Computed values

crystal, theory, volume [Å³ per atom], experimental value
9R-ZnS, HSE06, 20, "ZnS (8-layer polytype, P63mc): volume = 19.71 Å³/atom (diffraction)"